Computed values

Mn4CoPd (P4/mmm) by DFT (PBEsol) (remark: doubtful) -> density 8.736 g/cm³, mean distance to the nearest neighbour 2.469 Å, lattice constant a 2.959 Å, lattice constant c 8.357 Å, mean distance from the Mn site to its first shell of neighbours 2.664 Å
ordered Cd₀.₂Zn₀.₈S₀.₈Se₀.₂ (Imm2) by DFT (r2SCAN) -> density 4.539 g/cm³, mean distance to the nearest neighbour 2.374 Å, lattice constant a 3.905 Å, lattice constant b 3.905 Å, lattice constant c 27.88 Å, mean distance from the Cd site to its 4 nearest neighbours 2.524 Å
Hf₂Sn (I4/mmm) by DFT (r2SCAN) -> density 12.15 g/cm³, mean distance to the nearest neighbour 3.039 Å, lattice constant a 3.663 Å, lattice constant c 9.688 Å, mean distance from the Hf site to its 14 nearest neighbours 3.254 Å
TiCoNiAl₃ (I4/mmm) by DFT (r2SCAN) -> density 5.191 g/cm³, mean distance to the nearest neighbour 2.527 Å, lattice constant a 4.028 Å, lattice constant c 19.44 Å, mean distance from Ni to its 8 nearest neighbours 2.475 Å, mean distance from Co to its 8 nearest neighbours 2.475 Å
LiCaCO₃F (P6̄m2) by hybrid DFT (HSE06) -> density 2.275 g/cm³, mean distance to the nearest neighbour 1.723 Å, lattice constant a 4.996 Å, lattice constant c 4.257 Å, mean distance from the Li site to its 9 nearest neighbours 2.736 Å
Cs₂ZnCl₄ (I4/mmm) by DFT (r2SCAN) -> density 3.604 g/cm³, mean distance to the nearest neighbour 2.752 Å, lattice constant a 5.123 Å, lattice constant c 16.61 Å, mean distance from the Zn site to its 6 nearest neighbours 2.504 Å [lab value: Cs2ZnCl4 (Pnma): density 3.329 g/cm³ (pycnometry)]
ordered ScTe₁.₇₅Se₀.₂₅ (Cm) by DFT (PBEsol) -> density 6.337 g/cm³, mean distance to the nearest neighbour 2.872 Å, lattice constant a 6.958 Å, lattice constant b 13.52 Å, lattice constant c 6.969 Å, β of the conventional cell 113.0 °
GePbCSn (P-4m2) by DFT (r2SCAN) -> density 7.335 g/cm³, mean distance to the nearest neighbour 2.420 Å, lattice constant a 4.018 Å, lattice constant c 11.51 Å, mean distance from the Pb site to its 2 nearest neighbours 2.384 Å
TaIrSi (F4̄3m), -2.25% biaxial strain in the (001) plane by DFT (r2SCAN) -> density 13.08 g/cm³, mean distance to the nearest neighbour 2.549 Å, shortest distance from Ta to its first shell of neighbours 2.549 Å, longest distance from Ta to its first shell of neighbours 2.549 Å, strain normal to the (001) plane 2.691 %
NbNiB₄ (Cmmm) by DFT (PBEsol) -> density 6.478 g/cm³, mean distance to the nearest neighbour 1.875 Å, lattice constant a 7.072 Å, lattice constant b 9.014 Å, lattice constant c 3.134 Å, mean distance from the Nb site to its 14 nearest neighbours 2.522 Å
Li₂LuAlO₄ (I4̄2m) by DFT (r2SCAN) -> density 5.783 g/cm³, mean distance to the nearest neighbour 1.861 Å, lattice constant a 4.981 Å, lattice constant c 6.476 Å, mean distance from the Lu site to its 8 nearest neighbours 2.489 Å
Y3Sc2GaN6 (Cmmm) by hybrid DFT (HSE06) -> density 5.500 g/cm³, mean distance to the nearest neighbour 2.320 Å, lattice constant a 4.697 Å, lattice constant b 14.04 Å, lattice constant c 4.673 Å, mean distance from the Ga site to its 6 nearest neighbours 2.336 Å
Sb₃AsO₂S₄ (Cm) by rVV10 -> density 4.510 g/cm³, mean distance to the nearest neighbour 2.286 Å, lattice constant a 14.58 Å, lattice constant b 3.800 Å, lattice constant c 7.986 Å, β of the conventional cell 91.93 °
Mg2CdSc6In3 (C2/m) by DFT (r2SCAN) -> density 4.806 g/cm³, mean distance to the nearest neighbour 3.104 Å, lattice constant a 10.67 Å, lattice constant b 6.487 Å, lattice constant c 7.767 Å, β of the conventional cell 94.68 °
Ti₃Ag₄ (I4/mmm) by DFT (r2SCAN) -> density 8.077 g/cm³, mean distance to the nearest neighbour 2.792 Å, lattice constant a 3.312 Å, lattice constant c 21.56 Å, mean distance from the Ag site to its first shell of neighbours 2.923 Å
BaMn₂P₂ (P3̄m1) by DFT (PBEsol) -> density 5.566 g/cm³, mean distance to the nearest neighbour 2.420 Å, lattice constant a 3.761 Å, lattice constant c 7.531 Å, mean distance from the Ba site to its 6 nearest neighbours 3.171 Å
TaMn₂ (I4/mmm) by DFT (r2SCAN) -> density 12.31 g/cm³, mean distance to the nearest neighbour 2.550 Å, lattice constant a 2.982 Å, lattice constant c 8.821 Å, mean distance from the Ta site to its 8 nearest neighbours 2.592 Å
Fe2NiPd (Cmmm) by DFT (PBEsol) -> density 9.528 g/cm³, mean distance to the nearest neighbour 2.554 Å, lattice constant a 5.109 Å, lattice constant b 7.316 Å, lattice constant c 2.581 Å, mean distance from the Ni site to its 12 nearest neighbours 2.574 Å
CoNiGaHg (Pmmm) by DFT (r2SCAN) -> density 11.97 g/cm³, mean distance to the nearest neighbour 2.594 Å, mean distance from Ga to its 8 nearest neighbours 2.611 Å, mean distance from Hg to its 8 nearest neighbours 2.611 Å
TiMoPtAl (Pmmm) by DFT (r2SCAN) -> density 10.15 g/cm³, mean distance to the nearest neighbour 2.634 Å, lattice constant a 3.242 Å, lattice constant b 4.153 Å, lattice constant c 4.445 Å, mean distance from the Pt site to its 12 nearest neighbours 2.809 Å
TaTi2C3 (P4/nmm) by DFT (PBEsol) -> density 8.400 g/cm³, mean distance to the nearest neighbour 2.126 Å, lattice constant a 3.084 Å, lattice constant c 13.00 Å, mean distance from the Ti site to its 6 nearest neighbours 2.170 Å
LaY3Fe4C4 (I4mm) by DFT (PBEsol) -> density 6.291 g/cm³, mean distance to the nearest neighbour 2.213 Å, lattice constant a 4.769 Å, lattice constant c 15.71 Å, mean distance from the Y site to its 13 nearest neighbours 3.001 Å
Mg₃AgZn₂ (P4/mmm) by DFT (r2SCAN) -> density 4.909 g/cm³, mean distance to the nearest neighbour 2.831 Å, lattice constant a 3.322 Å, lattice constant c 9.547 Å, mean distance from the Ag site to its 8 nearest neighbours 2.856 Å
InGa2SbAs2 (Cm) by DFT (r2SCAN) -> density 5.477 g/cm³, mean distance to the nearest neighbour 2.517 Å, lattice constant a 13.95 Å, lattice constant b 4.219 Å, lattice constant c 5.985 Å, β of the conventional cell 115.1 °
ZrNi₂Al (Fm3̄m) by DFT (r2SCAN) -> density 6.950 g/cm³, mean distance to the nearest neighbour 2.634 Å, lattice constant a 6.084 Å, mean distance from the Zr site to its 8 nearest neighbours 2.634 Å [lab value: a = 6.12 Å]
Ge₂Sc₂S₂Te₃ (R3m) by r²SCAN+rVV10 -> density 4.994 g/cm³, mean distance to the nearest neighbour 2.705 Å, lattice constant a 4.096 Å, lattice constant c 46.83 Å, mean distance from the Sc site to its first shell of neighbours 2.761 Å
Sr₂VWO₆ (Fm3̄m) by DFT (PBEsol) (remark: not the ground state) -> density 7.114 g/cm³, mean distance to the nearest neighbour 2.104 Å, lattice constant a 7.789 Å, mean distance from the V site to its 6 nearest neighbours 1.940 Å
MoNiSi2 (P4/nmm) by DFT (r2SCAN) -> density 6.764 g/cm³, mean distance to the nearest neighbour 2.391 Å, lattice constant a 3.481 Å, lattice constant c 8.542 Å, mean distance from the Mo site to its 12 nearest neighbours 2.719 Å
ordered In₀.₃₇₅Ga₀.₆₂₅P (P3m1) by DFT (r2SCAN) -> density 4.384 g/cm³, mean distance to the nearest neighbour 2.404 Å, lattice constant a 3.960 Å, lattice constant c 26.24 Å, mean distance from the P site to its 4 nearest neighbours 2.439 Å
Cs₂SeF₂BrCl₃ (Fmm2) by DFT (r2SCAN) -> density 3.490 g/cm³, mean distance to the nearest neighbour 2.541 Å, lattice constant a 10.37 Å, lattice constant b 10.44 Å, lattice constant c 10.00 Å, mean distance from Cl to its nearest neighbour 2.439 Å
SrAu2As2 (I4/mmm) by DFT (r2SCAN) -> density 9.457 g/cm³, mean distance to the nearest neighbour 2.796 Å, lattice constant a 4.392 Å, lattice constant c 11.50 Å, mean distance from the Au site to its 4 nearest neighbours 2.700 Å
Cu₂Ge (P6̄2m) by DFT (r2SCAN) -> density 8.414 g/cm³, mean distance to the nearest neighbour 2.503 Å, lattice constant a 7.032 Å, lattice constant c 2.761 Å, mean distance from the Cu site to its first shell of neighbours 2.679 Å